We ran DFT-HSE06 on Ga2PAs [R3m] (R3m order with 38% unlike pairs) and found that its computed energy gap is 1.65 eV. When Ga2PAs (alloy, F-43m) is measured, the band gap is 2.0 eV (300 K).
We ran DFT-PBEsol on Ba2RuTaO6 [Fm-3m] and found that its a is 8.050 angstrom, its mass density is 8.311 g/cm³, its ⟨dNN⟩ is 2.167 angstrom, its minimum first-shell distance around Ru is 2.032 angstrom and its longest Ru–neighbour distance in the first coordination sphere is 2.032 angstrom.
When SnPb₂Ge₃ [I4̄m2] (+1.5% biaxial strain in the (001) plane) is calculated with PBE+D3(BJ), the mean density of states in a window of roughly ±0.2 eV centred on EF is 0.167 states/eV per atom.
When Pd₄InBi [P6̄m2] (at 8 GPa) is calculated with DFT-PBEsol, the mean density of states in a window of roughly ±0.2 eV centred on EF is 0.484 states/eV per atom.
We ran DFT (LDA) on A15 Nb₃Ir (remark: doubtful: the k-mesh, or the interpolation on it, may be too coarse) and found that its mean density of states in a window of roughly ±0.2 eV centred on EF is 0.671 states/eV per atom.
When monoclinic ZrO2 [P21/c] is calculated with rigid-ion Morse (force field), the mean atomic volume is 11.8 Å³/atom. In experiments on ZrO2 (P21/c), the volume is 11.70 Å³/atom (diffraction).
We ran DFT-PBEsol on ZrTi₅N₆ [C2/m] and found that its a is 13.18 angstrom, its cell length b is 3.019 angstrom, its lattice parameter c is 6.042 angstrom, its mass density is 5.883 g/cm³, its ⟨dNN⟩ is 2.084 angstrom and its lattice angle β of the conventional cell is 103.3 degrees.
When MnFeCoNi5 [Pmm2] is calculated with DFT-PBE, the magnetization M is 1.34 μB per atom.
When TiVCo2Si2 [Pmc21] (-1.2% uniaxial strain along [001]) is calculated with PET-OMat-S (machine-learned potential), the elastic strain energy is 1.179 meV atom⁻¹ and the applied uniaxial stress (σ > 0 for tension) is -2.425 GPa.
When W₃SnC [Pm3̄m] is calculated with vdW-DF2 (remark: doubtful: it includes the strain energy of another functional's geometry), the formation energy is 0.67 eV/atom.
When NaLaHf₂O₆ [I4̄2m] is calculated with DFT-PBEsol, the lowest optical phonon frequency at Γ (imaginary shown as negative) is -116.5 cm^-1.
We ran DFT-PBEsol on In2GaAlO6 [Cm] (+1% biaxial strain in the (001) plane) and found that its orientationally averaged effective hole mass (harmonic average) is 2.622 m_0, its elastic strain energy is 1.447 meV atom⁻¹ and its average in-plane normal stress (+ tensile, − compressive) is 2.218 GPa.
When Na₃NiP₂O₈ [C2/c] is calculated with PBE+U, the a is 9.279 angstrom, the cell length b is 5.175 angstrom, the lattice parameter c is 13.85 angstrom and the lattice angle β of the conventional cell is 91.90 degrees.
We ran DFT-PBEsol on ZrHf₂TiSi₄ [Pmm2] and found that its mean atomic volume is 16.6 Å³/atom.
We ran DFT-PBEsol on KMn₂As₂ [I4/mmm] (remark: not the ground state) and found that its mean density of states in a window of roughly ±0.2 eV centred on EF is 0.659 states/eV per atom, its degree of spin polarisation around EF is -56.83 % and its max. atomic spin moment ms is 1.993 μ_B.
When a nanosheet of HfSnS₂Se₂ is calculated with DFT-PBEsol, the mean density of states in a window of roughly ±0.2 eV centred on EF is 0.174 states/eV per atom.